crystal & symmetry & functional & result & measured \\
\hline
Li2Ta4O11 & R-3c, #167 & r2SCAN+rVV10, harmonic & min ω_opt(Γ) (r2SCAN, < 0 if imaginary) 60 cm^-1; r2SCAN wavenumber of the highest optical mode at Γ excluding the non-analytical term 904 cm^-1; r2SCAN frequency of the softest cell-doubling mode (imaginary shown as negative) 43 cm^-1; wavenumber of the largest imaginary mode at the r²SCAN level (written as negative, 0 if absent) 0 cm^-1; highest frequency in the r²SCAN phonon dispersion 923 cm^-1; mean phonon wavenumber at the r²SCAN level 374 cm^-1 & - \\
LaPd2Ga & Pnma, #62 & r2SCAN, harmonic & min ω_opt(Γ) (r2SCAN, < 0 if imaginary) -31 cm^-1; r2SCAN wavenumber of the highest optical mode at Γ excluding the non-analytical term 214 cm^-1; r2SCAN frequency of the softest cell-doubling mode (imaginary shown as negative) 20 cm^-1; wavenumber of the largest imaginary mode at the r²SCAN level (written as negative, 0 if absent) -31 cm^-1; highest frequency in the r²SCAN phonon dispersion 215 cm^-1 & - \\
NaAgBi & P-6m2, #187 & r2SCAN+rVV10, harmonic & min ω_opt(Γ) (r2SCAN, < 0 if imaginary) 51 cm^-1; r2SCAN wavenumber of the highest optical mode at Γ excluding the non-analytical term 149 cm^-1; r2SCAN frequency of the softest cell-doubling mode (imaginary shown as negative) -17 cm^-1; wavenumber of the largest imaginary mode at the r²SCAN level (written as negative, 0 if absent) -17 cm^-1; highest frequency in the r²SCAN phonon dispersion 179 cm^-1 & - \\
CuHg2GaSe4 & I-4, #82 & r2SCAN+rVV10, harmonic & min ω_opt(Γ) (r2SCAN, < 0 if imaginary) 26 cm^-1; r2SCAN wavenumber of the highest optical mode at Γ excluding the non-analytical term 245 cm^-1; r2SCAN frequency of the softest cell-doubling mode (imaginary shown as negative) 21 cm^-1; wavenumber of the largest imaginary mode at the r²SCAN level (written as negative, 0 if absent) 0 cm^-1; highest frequency in the r²SCAN phonon dispersion 255 cm^-1; mean phonon wavenumber at the r²SCAN level 129 cm^-1 & - \\
τ-MnAl & P4/mmm & r2SCAN, harmonic & min ω_opt(Γ) (r2SCAN, < 0 if imaginary) 285 cm^-1; r2SCAN wavenumber of the highest optical mode at Γ excluding the non-analytical term 321 cm^-1; r2SCAN frequency of the softest cell-doubling mode (imaginary shown as negative) 153 cm^-1; wavenumber of the largest imaginary mode at the r²SCAN level (written as negative, 0 if absent) 0 cm^-1; highest frequency in the r²SCAN phonon dispersion 361 cm^-1; mean phonon wavenumber at the r²SCAN level 241 cm^-1 & - \\
Sb4(AsO4)(PO4)3 & Cm, #8 & r2SCAN+rVV10, harmonic & min ω_opt(Γ) (r2SCAN, < 0 if imaginary) 52 cm^-1; r2SCAN wavenumber of the highest optical mode at Γ excluding the non-analytical term 1098 cm^-1; r2SCAN frequency of the softest cell-doubling mode (imaginary shown as negative) -47 cm^-1; wavenumber of the largest imaginary mode at the r²SCAN level (written as negative, 0 if absent) -47 cm^-1; highest frequency in the r²SCAN phonon dispersion 1162 cm^-1 & - \\
Na2CdSiO4 & Pc, #7 & r2SCAN, harmonic & min ω_opt(Γ) (r2SCAN, < 0 if imaginary) 73 cm^-1; r2SCAN wavenumber of the highest optical mode at Γ excluding the non-analytical term 928 cm^-1; r2SCAN frequency of the softest cell-doubling mode (imaginary shown as negative) 42 cm^-1; highest frequency in the r²SCAN phonon dispersion 967 cm^-1; mean phonon wavenumber at the r²SCAN level 370 cm^-1; r2SCAN first phonon gap ω_top/ω_bottom (no gap = 1) 1.07 & - \\
MoSi2-type Ti2Pd & I4/mmm, #139 & r2SCAN, harmonic & min ω_opt(Γ) (r2SCAN, < 0 if imaginary) 152 cm^-1; r2SCAN wavenumber of the highest optical mode at Γ excluding the non-analytical term 316 cm^-1; r2SCAN frequency of the softest cell-doubling mode (imaginary shown as negative) 86 cm^-1; wavenumber of the largest imaginary mode at the r²SCAN level (written as negative, 0 if absent) 0 cm^-1; highest frequency in the r²SCAN phonon dispersion 316 cm^-1; mean phonon wavenumber at the r²SCAN level 187 cm^-1 & - \\
HfCu6Si2 & P4/mmm, #123 & r2SCAN, harmonic & min ω_opt(Γ) (r2SCAN, < 0 if imaginary) 98 cm^-1; r2SCAN wavenumber of the highest optical mode at Γ excluding the non-analytical term 510 cm^-1; r2SCAN frequency of the softest cell-doubling mode (imaginary shown as negative) 58 cm^-1; wavenumber of the largest imaginary mode at the r²SCAN level (written as negative, 0 if absent) 0 cm^-1; highest frequency in the r²SCAN phonon dispersion 515 cm^-1; mean phonon wavenumber at the r²SCAN level 198 cm^-1 & - \\
Zr5Pt3 & P63/mcm & r2SCAN, harmonic & min ω_opt(Γ) (r2SCAN, < 0 if imaginary) 13 cm^-1; r2SCAN wavenumber of the highest optical mode at Γ excluding the non-analytical term 264 cm^-1; r2SCAN frequency of the softest cell-doubling mode (imaginary shown as negative) 25 cm^-1; wavenumber of the largest imaginary mode at the r²SCAN level (written as negative, 0 if absent) 0 cm^-1; highest frequency in the r²SCAN phonon dispersion 264 cm^-1; mean phonon wavenumber at the r²SCAN level 118 cm^-1 & - \\
Sr3Al2O6 & R-3m & r2SCAN, harmonic & min ω_opt(Γ) (r2SCAN, < 0 if imaginary) -94 cm^-1; r2SCAN wavenumber of the highest optical mode at Γ excluding the non-analytical term 918 cm^-1; r2SCAN frequency of the softest cell-doubling mode (imaginary shown as negative) -140 cm^-1; wavenumber of the largest imaginary mode at the r²SCAN level (written as negative, 0 if absent) -140 cm^-1; highest frequency in the r²SCAN phonon dispersion 945 cm^-1 & - \\
Lu5Si3C & P63/mcm & r2SCAN, harmonic & min ω_opt(Γ) (r2SCAN, < 0 if imaginary) -44 cm^-1; r2SCAN wavenumber of the highest optical mode at Γ excluding the non-analytical term 613 cm^-1; r2SCAN frequency of the softest cell-doubling mode (imaginary shown as negative) -38 cm^-1; wavenumber of the largest imaginary mode at the r²SCAN level (written as negative, 0 if absent) -44 cm^-1; highest frequency in the r²SCAN phonon dispersion 613 cm^-1 & - \\
L12 CoNi3 & - & r2SCAN, harmonic & min ω_opt(Γ) (r2SCAN, < 0 if imaginary) 208 cm^-1; r2SCAN wavenumber of the highest optical mode at Γ excluding the non-analytical term 287 cm^-1; r2SCAN frequency of the softest cell-doubling mode (imaginary shown as negative) 150 cm^-1; wavenumber of the largest imaginary mode at the r²SCAN level (written as negative, 0 if absent) 0 cm^-1; highest frequency in the r²SCAN phonon dispersion 297 cm^-1; mean phonon wavenumber at the r²SCAN level 204 cm^-1 & - \\
PdAuIn2 & P-3m1, #164 & r2SCAN, harmonic & min ω_opt(Γ) (r2SCAN, < 0 if imaginary) 89 cm^-1; r2SCAN wavenumber of the highest optical mode at Γ excluding the non-analytical term 191 cm^-1; r2SCAN frequency of the softest cell-doubling mode (imaginary shown as negative) 36 cm^-1; wavenumber of the largest imaginary mode at the r²SCAN level (written as negative, 0 if absent) 0 cm^-1; highest frequency in the r²SCAN phonon dispersion 199 cm^-1; mean phonon wavenumber at the r²SCAN level 107 cm^-1 & - \\
Ni2TiSn & Fm-3m, #225 & r2SCAN+rVV10, harmonic & min ω_opt(Γ) (r2SCAN, < 0 if imaginary) 118 cm^-1; r2SCAN wavenumber of the highest optical mode at Γ excluding the non-analytical term 226 cm^-1; r2SCAN frequency of the softest cell-doubling mode (imaginary shown as negative) -14 cm^-1; wavenumber of the largest imaginary mode at the r²SCAN level (written as negative, 0 if absent) -14 cm^-1; highest frequency in the r²SCAN phonon dispersion 257 cm^-1 & - \\
MnTi15S32 & R-3m, #166 & r2SCAN, harmonic & min ω_opt(Γ) (r2SCAN, < 0 if imaginary) -57 cm^-1; r2SCAN wavenumber of the highest optical mode at Γ excluding the non-analytical term 381 cm^-1; r2SCAN frequency of the softest cell-doubling mode (imaginary shown as negative) 38 cm^-1; wavenumber of the largest imaginary mode at the r²SCAN level (written as negative, 0 if absent) -57 cm^-1; highest frequency in the r²SCAN phonon dispersion 388 cm^-1 & - \\
Pd2Cu5Al & P4/mmm, #123 & r2SCAN, harmonic & min ω_opt(Γ) (r2SCAN, < 0 if imaginary) 86 cm^-1; r2SCAN wavenumber of the highest optical mode at Γ excluding the non-analytical term 309 cm^-1; r2SCAN frequency of the softest cell-doubling mode (imaginary shown as negative) -14 cm^-1; wavenumber of the largest imaginary mode at the r²SCAN level (written as negative, 0 if absent) -14 cm^-1; highest frequency in the r²SCAN phonon dispersion 357 cm^-1 & - \\
Ag2CdGeTe3Se & Cm, #8 & r2SCAN+rVV10, harmonic & min ω_opt(Γ) (r2SCAN, < 0 if imaginary) 23 cm^-1; r2SCAN wavenumber of the highest optical mode at Γ excluding the non-analytical term 245 cm^-1; r2SCAN frequency of the softest cell-doubling mode (imaginary shown as negative) 13 cm^-1; wavenumber of the largest imaginary mode at the r²SCAN level (written as negative, 0 if absent) 0 cm^-1; highest frequency in the r²SCAN phonon dispersion 252 cm^-1; mean phonon wavenumber at the r²SCAN level 112 cm^-1 & - \\
delta-niobium mononitride & - & r2SCAN, harmonic & min ω_opt(Γ) (r2SCAN, < 0 if imaginary) 384 cm^-1; r2SCAN wavenumber of the highest optical mode at Γ excluding the non-analytical term 384 cm^-1; r2SCAN frequency of the softest cell-doubling mode (imaginary shown as negative) -329 cm^-1; wavenumber of the largest imaginary mode at the r²SCAN level (written as negative, 0 if absent) -329 cm^-1; highest frequency in the r²SCAN phonon dispersion 574 cm^-1 & - \\
CsGaO2 & Fd-3m, #227 & r2SCAN, harmonic & min ω_opt(Γ) (r2SCAN, < 0 if imaginary) -138 cm^-1; r2SCAN wavenumber of the highest optical mode at Γ excluding the non-analytical term 901 cm^-1; r2SCAN frequency of the softest cell-doubling mode (imaginary shown as negative) -138 cm^-1; wavenumber of the largest imaginary mode at the r²SCAN level (written as negative, 0 if absent) -138 cm^-1; highest frequency in the r²SCAN phonon dispersion 901 cm^-1 & - \\
LiBiBr4 & C2/m, #12 & r2SCAN+rVV10, harmonic & min ω_opt(Γ) (r2SCAN, < 0 if imaginary) 45 cm^-1; r2SCAN wavenumber of the highest optical mode at Γ excluding the non-analytical term 245 cm^-1; r2SCAN frequency of the softest cell-doubling mode (imaginary shown as negative) 18 cm^-1; wavenumber of the largest imaginary mode at the r²SCAN level (written as negative, 0 if absent) 0 cm^-1; highest frequency in the r²SCAN phonon dispersion 278 cm^-1; mean phonon wavenumber at the r²SCAN level 110 cm^-1 & - \\
B20 manganese monosilicide & P213, #198 & r2SCAN, harmonic & min ω_opt(Γ) (r2SCAN, < 0 if imaginary) 194 cm^-1; r2SCAN wavenumber of the highest optical mode at Γ excluding the non-analytical term 447 cm^-1; r2SCAN frequency of the softest cell-doubling mode (imaginary shown as negative) 135 cm^-1; wavenumber of the largest imaginary mode at the r²SCAN level (written as negative, 0 if absent) 0 cm^-1; highest frequency in the r²SCAN phonon dispersion 447 cm^-1; mean phonon wavenumber at the r²SCAN level 272 cm^-1 & highest zone-centre phonon = 452 cm⁻¹ (single crystal, 17 K, Raman scattering) \\
ordered ZnSiAs0.5P1.5 & C2, #5 & r2SCAN, harmonic & min ω_opt(Γ) (r2SCAN, < 0 if imaginary) 100 cm^-1; r2SCAN wavenumber of the highest optical mode at Γ excluding the non-analytical term 484 cm^-1; r2SCAN frequency of the softest cell-doubling mode (imaginary shown as negative) 77 cm^-1; wavenumber of the largest imaginary mode at the r²SCAN level (written as negative, 0 if absent) 0 cm^-1; highest frequency in the r²SCAN phonon dispersion 505 cm^-1; mean phonon wavenumber at the r²SCAN level 270 cm^-1 & - \\
cesium magnesium iodide (CsMgI3) & P63/mmc, #194 & r2SCAN+rVV10, harmonic & min ω_opt(Γ) (r2SCAN, < 0 if imaginary) 22 cm^-1; r2SCAN wavenumber of the highest optical mode at Γ excluding the non-analytical term 276 cm^-1; r2SCAN frequency of the softest cell-doubling mode (imaginary shown as negative) 6 cm^-1; wavenumber of the largest imaginary mode at the r²SCAN level (written as negative, 0 if absent) 0 cm^-1; highest frequency in the r²SCAN phonon dispersion 276 cm^-1; mean phonon wavenumber at the r²SCAN level 89 cm^-1 & - \\